Simulation summary

crystal & space group & system & method & remark & E_vac − E_F [eV] & expt. \\
\hline
VAl & P4/mmm & (110) surface, 3.8 Å film & PBE & - & 4.28 & - \\
Ti2Ag & - & (001) film, about 12 Å thick, with Zr for the outermost Ti & r²SCAN & - & 4.05 & - \\
ZrN (zirconium mononitride) & - & (10-10)-oriented film, roughly 8 Å in thickness, outermost Zr sites occupied by Ti & PBE & - & 2.99 & - \\
(001) C54 titanium digermanide surface & Fddd & film 6.6 angstroms in thickness & revPBE & - & 3.85 & - \\
(100) LiLaBi2 surface & P4/nmm & film 9.1 angstroms in thickness & PBEsol+D3(BJ) & - & 3.78 & - \\
β-LiPb & Pm-3m & (110) surface, 9.9 Å film & revPBE & - & 3.62 & - \\
Ti2CuAl & Pmmm & (110) surface, 9.2 Å film & rev-vdW-DF2 & - & 4.41 & - \\
Lu & P63/mmc & (0001) surface, 21.9 Å film & r²SCAN & - & 3.47 & Lu (hcp, P63/mmc): work function = 3.3 eV \\
(101) θ-Al2Cu surface & - & film 11.3 angstroms in thickness & PBE & - & 4.43 & - \\
VOBr (vanadium(III) oxybromide) & - & substitutional Cl impurity at the O site (Cl_O) in a sheet, doped with 25% chlorine & PBE & doubtful & 4.89 & - \\
RuRhGa2 & Fm-3m & (110) surface, 8.5 Å film & PBE & - & 4.54 & - \\
(010) LiTi2O4 surface & Imm2 & film 8.0 angstroms in thickness & PBEsol & - & 3.10 & - \\
(010) W2Mo surface & Fmmm & film 8.9 angstroms in thickness & LDA & - & 4.75 & - \\
Ir2P (diiridium phosphide) & - & (111)-oriented film, roughly 10 Å in thickness, outermost Ir sites occupied by Ni & r²SCAN & - & 4.43 & - \\
SiC (silicon carbide) & P63/mmc & (10-10) slab, film 9.9 angstroms in thickness & PBE & - & 5.97 & SiC (4H, P63mc): work function = 4.5 eV \\
(100) W2MoGe2Si4 surface & Fmm2 & film 4.6 angstroms in thickness & r²SCAN & - & 4.71 & - \\
TiPt & - & (100)-oriented film, roughly 9 Å in thickness, outermost Pt sites occupied by Au & PBE & - & 4.56 & - \\
(010) TaVH surface & Fdd2 & film 4.5 angstroms in thickness & PBE & - & 4.42 & - \\
LaNi2Ge2 & I4/mmm & (100) surface, 6.2 Å film & r²SCAN & - & 3.80 & - \\
(001) ordered Zr0.2Ti0.8N surface & I4/m & film 6.4 angstroms in thickness & PBE & - & 2.71 & - \\
VSe2 & P-3m1 & sheet, 3 layers & LDA & not the ground state; doubtful & 5.33 & VSe2 (P-3m1): work function = 5 eV (film, 1 layer, 300 K, synchrotron photoemission) \\
CrWB2 & Amm2 & (010) surface, 4.5 Å film & rVV10 & doubtful & 4.82 & - \\
(100) CuSnO2 surface & P4/nmm & film 3.8 angstroms in thickness & PBE & - & 4.41 & - \\
AlRu & - & (110)-oriented film, slab thickness of about 8 Å & PW91 & - & 4.72 & - \\